- CuSn3 (P4/mmm): PBEsol density of states within about 0.2 eV of the Fermi level 0.434 states/eV per atom, Drude plasma energy (mean over directions) 9.201 eV, Drude plasma energy (in the basal plane) 9.474 eV, Drude plasma energy (along c) 8.631 eV, resistivity times mean free path, ρλ (mean over directions) 7.708 10⁻¹⁶ Ω m², resistivity times mean free path, ρλ (in the basal plane) 7.392 10⁻¹⁶ Ω m²
- gray antimony (Sb), at 1.5 GPa: PBE+SOC (remark: doubtful) density of states within about 0.2 eV of the Fermi level 0.068 states/eV per atom
- PdCuSnSb (P3m1): PBEsol density of states within about 0.2 eV of the Fermi level 0.364 states/eV per atom, mean Fermi velocity 9.120 10⁵ m/s, Drude plasma energy (mean over directions) 6.962 eV, Drude plasma energy (in the basal plane) 7.390 eV, Drude plasma energy (along c) 6.013 eV, resistivity times mean free path, ρλ (mean over directions) 10.16 10⁻¹⁶ Ω m²
- fluorite-type LaH2 (Fm-3m), -0.5% biaxial strain in the (001) plane: PBEsol density of states within about 0.2 eV of the Fermi level 0.317 states/eV per atom, mean Fermi velocity 5.080 10⁵ m/s, Drude plasma energy (mean over directions) 3.948 eV, Drude plasma energy (in the basal plane) 3.968 eV, Drude plasma energy (along c) 3.907 eV, resistivity times mean free path, ρλ (mean over directions) 16.72 10⁻¹⁶ Ω m² [measured: LaH2 (Fm-3m): plasma energy = 3.88 eV (film, ellipsometry)]
- HfNbN (P3m1): PBEsol density of states within about 0.2 eV of the Fermi level 0.236 states/eV per atom, mean Fermi velocity 3.587 10⁵ m/s, shear modulus (Hill average) 117.4 GPa, Young's modulus (Hill average) 300.2 GPa, elastic constant C11 406.1 GPa, elastic constant C12 143.3 GPa
- Zr3Sc (Pm-3m): PBEsol density of states within about 0.2 eV of the Fermi level 1.458 states/eV per atom, mean Fermi velocity 3.537 10⁵ m/s, Drude plasma energy (mean over directions) 5.010 eV, resistivity times mean free path, ρλ (mean over directions) 8.199 10⁻¹⁶ Ω m²
- α-diplatinum silicide: r2SCAN density of states within about 0.2 eV of the Fermi level 0.236 states/eV per atom, mean Fermi velocity 11.19 10⁵ m/s, Drude plasma energy (mean over directions) 7.411 eV, Drude plasma energy (in the basal plane) 6.200 eV, Drude plasma energy (along c) 9.374 eV, resistivity times mean free path, ρλ (mean over directions) 10.87 10⁻¹⁶ Ω m²
- Cu2AgSn (P-6m2): vdW-DF-cx density of states within about 0.2 eV of the Fermi level 0.428 states/eV per atom, mean Fermi velocity 8.918 10⁵ m/s
- Ag2CuAl (I-4m2): r2SCAN density of states within about 0.2 eV of the Fermi level 0.299 states/eV per atom, elastic constant C11 120.7 GPa, elastic constant C12 136.3 GPa, elastic constant C13 104.3 GPa, elastic constant C33 157.5 GPa, elastic constant C44 54.65 GPa
- GaAlNP (Pmm2): r2SCAN (remark: doubtful) density of states within about 0.2 eV of the Fermi level 0.016 states/eV per atom
- NiCuAl2 (P4/mmm): PBE density of states within about 0.2 eV of the Fermi level 0.228 states/eV per atom, mean Fermi velocity 9.219 10⁵ m/s
- cubic rhenium trioxide (Pm-3m), (111) plane strained biaxially by -2%: PBEsol (remark: doubtful) density of states within about 0.2 eV of the Fermi level 0.211 states/eV per atom
- ZnPt (Pm-3m): PBE density of states within about 0.2 eV of the Fermi level 0.490 states/eV per atom
- TiMo2 (I4/mmm): r2SCAN density of states within about 0.2 eV of the Fermi level 0.761 states/eV per atom, mean Fermi velocity 4.854 10⁵ m/s, shear modulus (Hill average) 91.17 GPa, Young's modulus (Hill average) 237.9 GPa, elastic constant C11 410.2 GPa, elastic constant C12 96.04 GPa
- B32 LiGa: r2SCAN (remark: doubtful) density of states within about 0.2 eV of the Fermi level 0.079 states/eV per atom, Drude plasma energy (mean over directions) 2.008 eV
- B2 cobalt aluminide (Pm-3m): PBE density of states within about 0.2 eV of the Fermi level 0.453 states/eV per atom, mean Fermi velocity 3.125 10⁵ m/s, Drude plasma energy (mean over directions) 3.961 eV, resistivity times mean free path, ρλ (mean over directions) 17.31 10⁻¹⁶ Ω m²
- NiB (Cmcm): r2SCAN density of states within about 0.2 eV of the Fermi level 0.268 states/eV per atom, mean Fermi velocity 4.806 10⁵ m/s, Drude plasma energy (mean over directions) 5.066 eV, resistivity times mean free path, ρλ (mean over directions) 10.99 10⁻¹⁶ Ω m²
- γ-MoC (P-6m2), at 5 GPa: PBE density of states within about 0.2 eV of the Fermi level 0.209 states/eV per atom, mean Fermi velocity 5.660 10⁵ m/s
- TaWCo6 (P-6m2): r2SCAN density of states within about 0.2 eV of the Fermi level 0.881 states/eV per atom, shear modulus (Hill average) 149.1 GPa, Young's modulus (Hill average) 382.3 GPa, elastic constant C11 503.0 GPa, elastic constant C12 201.4 GPa, elastic constant C13 168.7 GPa
- MoZrTiN3 (I4mm): r2SCAN density of states within about 0.2 eV of the Fermi level 0.454 states/eV per atom
- ZrNi2Al (Fm-3m): LDA density of states within about 0.2 eV of the Fermi level 0.782 states/eV per atom, mean Fermi velocity 3.416 10⁵ m/s
- TiWAlC (P-6m2), lattice fixed to that of HfWAlC: revPBE density of states within about 0.2 eV of the Fermi level 0.540 states/eV per atom
- Ti2CuAl (P3m1): r2SCAN+SOC density of states within about 0.2 eV of the Fermi level 0.527 states/eV per atom, mean Fermi velocity 2.903 10⁵ m/s
- TiIrNiAl (P4mm): PBE density of states within about 0.2 eV of the Fermi level 0.841 states/eV per atom, mean Fermi velocity 3.273 10⁵ m/s